When PdSn₄ (space group Ccce) is calculated with PBEsol, the formation energy per atom is -0.30 eV/atom. Experiment gives PdSn4 (Ccce) a formation enthalpy of -135 kJ/mol.
We ran PBEsol on the (110) surface of rock-salt TiN (space group Fm-3m) (8.9 Å film) and found that its N(E) within ~0.2 eV of EF is 0.377 states/eV per atom.
We ran MACE-MPA-0 (machine-learned potential) on a (0 1 0) slab of LiTi₂O₄ (space group Imm2) (8.0 Å slab) and found that its surface energy per unit area is 0.52 J/m².
When a (1 0 0) slab of WGeSi (space group I4mm) (4.9 Å slab) is calculated with LDA (remark: doubtful: it includes the strain energy of another functional's geometry), the surface energy per unit area is 2.39 J/m².
We ran PBEsol on Co₂Pd (space group Immm) and found that its V/N is 11.9 Å³/atom.
We ran PW91 on CsRbSe (space group P4/nmm) and found that its calculated band gap Eg is 1.98 eV.
When LiBGeO₄ (space group I4̄) is calculated with PBEsol, the V/N is 10.0 Å³/atom. Experiment gives it a volume of 9.99 Å³/atom (diffraction).
We ran SevenNet-0 (machine-learned potential) on Ba₃As₂O₈ (space group R3̄m) and found that its formation energy per atom is -2.32 eV/atom. In the lab, Ba3As2O8 (R-3m) shows a formation enthalpy of -3421.7 kJ/mol (298.15 K).
When B₃P₂N (space group Cmc2₁) is calculated with PBEsol, the V/N is 9.4 Å³/atom.
We ran PBE on the (11-20) surface of Hf4C3N (space group R-3m) (6.5 Å film) and found that its vacuum work function is 3.24 eV.
We ran r2SCAN on the (001) surface of CrSb2 (space group Pnnm) (6.3 Å film) (remark: not the ground state; doubtful: it includes the strain energy of another functional's geometry) and found that its surface energy per unit area is 0.63 J/m².
We ran r²SCAN+D3(BJ) on an isolated sheet of BiTeI (space group P6₃mc) (4-layer-thick film) (remark: doubtful) and found that its E_vac − E_VBM is 4.45 eV.